CrBr3 (R-3) / vdW-DF3-opt2 / cell length a: 6.308 Å / c-axis lattice parameter: 18.094 Å; vs measured: a = 6.27, c = 18.269 Å (rhombohedral layered, 300 K, hexagonal setting, X-ray powder diffraction)